* MnCo2Al3 in I4/mmm: PET-OMat-S (machine-learned potential) (remark: without LO-TO splitting) highest zone-center phonon 408 cm-1
* CdHg2S2Se in R3m: PBEsol (remark: without LO-TO splitting) highest zone-center phonon 281 cm-1
* LaAu4In3 in P4/mmm: PET-OMAD-S (machine-learned potential) (remark: without LO-TO splitting) highest zone-center phonon 182 cm-1
* GePbC in I-4m2: PET-OMAD-S (machine-learned potential) (remark: without LO-TO splitting) highest zone-center phonon 607 cm-1
* TiMo5NiPt in Pmm2: EAM (force field) (remark: without LO-TO splitting) highest zone-center phonon 415 cm-1
* ZnB2SiO6 in R-3: CHGNet 0.3.0 (machine-learned potential) (remark: without LO-TO splitting) highest zone-center phonon 1203 cm-1
* Ti3In5 in Pmmm: PET-OMat-S (machine-learned potential) (remark: without LO-TO splitting) highest zone-center phonon 244 cm-1
* CoNiCu3Al5 in P4mm: r2SCAN (remark: without LO-TO splitting) highest zone-center phonon 394 cm-1
* Mn4FeCo3 in Pmmm: SevenNet-l3i5 (machine-learned potential) (remark: without LO-TO splitting) highest zone-center phonon 266 cm-1
* YSc2P3 in I4/mmm: PBEsol (remark: without LO-TO splitting) highest zone-center phonon 328 cm-1
* In4GaSb5 in I-4: LDA (remark: without LO-TO splitting) highest zone-center phonon 205 cm-1
* Be6CdHgTe8 in F-43m: PBEsol (remark: without LO-TO splitting) highest zone-center phonon 478 cm-1
* Hg5S3Se2 in Cm: Stillinger-Weber (force field) (remark: without LO-TO splitting) highest zone-center phonon 344 cm-1
* YScIn2N4 in R3m: MACE-MPA-0 (machine-learned potential) (remark: without LO-TO splitting) highest zone-center phonon 542 cm-1
* CsTaN2O8 in C2/m: PBEsol (remark: without LO-TO splitting) highest zone-center phonon 1343 cm-1
* U2PtC2 in I4/mmm: MACE-MPA-0 (machine-learned potential) (remark: without LO-TO splitting) highest zone-center phonon 514 cm-1
* Rh3Pt2Ni in C2/m: MACE-MPA-0 (machine-learned potential) (remark: without LO-TO splitting) highest zone-center phonon 224 cm-1
* ZrFeCoGa in F-43m: PET-OMat-S (machine-learned potential) (remark: without LO-TO splitting) highest zone-center phonon 236 cm-1
* PdNiSn4 in P4/mmm: SevenNet-l3i5 (machine-learned potential) (remark: without LO-TO splitting) highest zone-center phonon 123 cm-1
* Rb3VTe4 in I-43m: PBEsol (remark: without LO-TO splitting) highest zone-center phonon 300 cm-1
* Cu5S in C2/m: HSE06 (remark: doubtful: it relaxed to a cell whose proportions differ from the given one's by over 8%; without LO-TO splitting) highest zone-center phonon 222 cm-1
* beta-dimagnesium silicide, under uniaxial strain of +0.8% in the [111] direction: PBEsol (remark: without LO-TO splitting) highest zone-center phonon 283 cm-1 [experiment: unstrained Mg2Si (Fm-3m): highest zone-centre phonon 267 cm⁻¹ (at 300 K)]
* RhPt3 in Pm-3m, -1.2% biaxial strain in the (001) plane: PET-OMat-S (machine-learned potential) (remark: without LO-TO splitting) highest zone-center phonon 201 cm-1
* PtCu5 in P2/m: HSE06 (remark: without LO-TO splitting) highest zone-center phonon 246 cm-1
* In3Al3P2As4 in P3m1: SevenNet-l3i5 (machine-learned potential) (remark: without LO-TO splitting) highest zone-center phonon 385 cm-1
* In4Ga3As6Sb in R3m: SevenNet-l3i5 (machine-learned potential) (remark: without LO-TO splitting) highest zone-center phonon 230 cm-1
* ScB2YN4 in Pmm2: SOGGA (remark: without LO-TO splitting) highest zone-center phonon 768 cm-1
* Li2HgSnS2Te2 in C2: PET-MAD-S 1.6 (machine-learned potential) (remark: without LO-TO splitting) highest zone-center phonon 389 cm-1
* PbBrCl in Cmmm, on the lattice of CaBrCl: PET-MAD-S 1.6 (machine-learned potential) (remark: without LO-TO splitting) highest zone-center phonon 288 cm-1
* TaRu2Al2Ge in I4/mmm: HSE06 (remark: without LO-TO splitting) highest zone-center phonon 407 cm-1
* LaLuAsBi in R3m: MACE-MPA-0 (machine-learned potential) (remark: without LO-TO splitting) highest zone-center phonon 151 cm-1
* SrClI in C2/m: PBEsol+D3(BJ) (remark: without LO-TO splitting) highest zone-center phonon 209 cm-1